[DFT-r2SCAN] Ba2Ag2CoO2Se2 (space group I4/mmm), (100) face, 6.0 Å film: work function = 3.67 eV
[SevenNet-0 (machine-learned potential)] Ca2AlGeAs (space group P2_1/m): isotropic shear modulus μ (Hill approximation) = 14.44 GPa, VRH-averaged elastic modulus E = 39.26 GPa, Poisson's ratio (Voigt–Reuss–Hill average) = 0.359, polycrystalline P-wave velocity = 4.403 km s⁻¹, S-wave velocity of the polycrystalline material = 2.064 km s⁻¹, elastic Debye temperature θD = 236.7 K
[DFT-HSE06] Zr3Co2Zn (space group P4/mmm), neutral interstitial N atom, 24-atom cell, from the pure elements (remark: doubtful: it includes the strain energy of another functional's geometry): formation energy E_f = -3.17 eV
[SevenNet-l3i5 (machine-learned potential)] V2MnPd8 (space group C2/m): cell volume per atom = 14.9 Å3/atom
[DFT-r2SCAN] La2Ir4CuAs3 (space group P-4m2), neutral As-on-Ir antisite (site 2 of 3), 40-atom cell: mean outward displacement of first-shell atoms from the defect site = 0.160 Å, greatest distance moved by any host atom = 0.421 Å
[DD-RSH-CAM] Sr2SnO4 (distrontium stannate) (space group Cmce), Sn-site Te, 1 in 4: theoretical widest band gap in the vicinity of the Fermi level = 4.291 eV, theoretical gap between the highest occupied and lowest unoccupied levels = 4.291 eV; vs experiment: undoped Sr2SnO4 (Cmce): optical gap = 4.6 eV (roughly, at an unstated temperature, by optical absorption)
[DFT-r2SCAN] CoSeBr (space group P-1), Se-site P, 1 in 12: net μ_spin per cell = 1 Bohr magnetons, highest spin moment of any atom = 0.458 Bohr magnetons
[r²SCAN+rVV10] LiYbS2 (lithium ytterbium sulfide) (space group R-3m), S-site Cl, 1 in 14: density of electronic states g(E) within roughly 0.4 eV on either side of the Fermi level = 2.938 states/eV per atom
[HISS] Bi4V2O11 (space group P-1), Mo substituting for V, 1 in 4 (remark: doubtful): theoretical widest band gap in the vicinity of the Fermi level = 2.109 eV
[HSE12s] VRh3Ga2 (space group P4/mmm), (110) face, 8.0 Å film: theoretical bandgap = 0.00 eV
[B1WC] Sr3GeO (space group Imma): cell volume per atom = 25.0 Å3/atom; vs experiment: Sr3GeO (Pnma): volume = 25.73 Å³/atom (diffraction)
[PET-OMat-S (machine-learned potential)] W5Ir4Ni (space group P4/mmm) (remark: without LO-TO splitting): highest phonon wavenumber at q = 0 (without LO–TO splitting) = 217 1/cm
[DFT-r2SCAN] LaSbO4 (lanthanum orthoantimonate) (space group C2/c): onset of the high-absorption region (α ≥ 10/μm) = 4.404 eV, reflectivity at 589 nm = 12.10 %, refractive index at a wavelength of 589 nm = 2.066, k at 589 nm = 0.000, refractive index at a wavelength of 193 nm = 2.339, k at 193 nm = 0.661
[DFT-PBEsol] La6ZnIn5 (space group Cmmm), (100) face, 8.2 Å film: specific surface energy = 0.90 J/m²
[DFT-PBEsol] FePd2Cu, (100) thin film, about 8 Å thick ({110} on the underlying tetragonal axes), with Zn for the outermost Cu: density of electronic states g(E) within roughly 0.2 eV on either side of the Fermi level = 0.775 states/eV per atom, spin polarisation of the electronic states near the Fermi level = -65.34 %, highest spin moment of any atom = 3.280 Bohr magnetons
[r²SCAN+D3(BJ)] Co2AsTe2 (space group P6_3/mmc): theoretical bandgap = 0.00 eV